Computed values

* delafossite AgInO2: LAK calculated maximum gap around the Fermi energy 0.982 eV, calculated gap between the highest occupied and lowest unoccupied levels 0.982 eV; vs measured: optical gap = 1.9 eV (optical onset)